Simulation summary

Mg<sub>5</sub>Te<sub>4</sub>S (I-4m2)
functional: r2SCAN+rVV10
EFG V<sub>zz</sub> (S): -4.48 ×10²¹ V/m²
η<sub>Q</sub>(S): 0.00
S quadrupolar coupling constant C<sub>Q</sub> (absolute value): 7.51 MHz
max. NQR freq. (S): 3.76 MHz

intermetallic MgAg<sub>7</sub>Ga<sub>2</sub>Sn<sub>2</sub> (Cmmm)
functional: r2SCAN
distance between the nearest silver and gallium atoms: 2.79 angstrom
distance between nearest silver atoms: 2.81 angstrom
distance between the nearest silver and tin atoms: 2.85 angstrom
distance between the nearest magnesium and silver atoms: 2.92 angstrom

MnLi<sub>2</sub>SiS<sub>4</sub> (Pna2<sub>1</sub>)
functional: HSE06
theoretical smallest direct gap: 3.84 eV

GaNaSi<sub>2</sub>O<sub>6</sub> (C2/c)
functional: r2SCAN
first-order pressure coefficient of the electronic gap: 63.7 meV/GPa
theoretical slope of E<sub>g</sub> versus the natural logarithm of volume: -8.05 eV
theoretical change in the smallest direct energy gap per unit volumetric strain: -9.44 eV
bulk modulus (K): 126 GPa
lab value: bulk modulus 122 GPa (clinopyroxene, 300 K)

intermetallic CaRhPdSn<sub>2</sub> (P4/nmm)
functional: r2SCAN
avg. Bader vol. (Ca): 14.8 Å3
avg. Bader vol. (Rh): 22.3 Å3
avg. Bader vol. (Pd): 25.2 Å3
avg. Bader vol. (Sn): 23.0 Å3

intermetallic Mg<sub>2</sub>Rh (Cmcm)
functional: r2SCAN
EFG V<sub>zz</sub> (Rh): -4.00 ×10²¹ V/m²
η<sub>Q</sub>(Rh): 0.05

intermetallic Fe<sub>2</sub>CuAl<sub>2</sub> (R-3m)
functional: r2SCAN
volume-normalized absorption cross section of a small nanosphere in water (400–700 nm): 15 μm²/μm³
volume-normalized absorption cross section of a small nanosphere in water (700–1350 nm): 4.8 μm²/μm³

HfTiFe2 (P4/mmm)
functional: r2SCAN
L* (CIELAB colour): 80
a* (CIELAB colour): 2
b*: -1
metric chroma C*<sub>ab</sub>: 2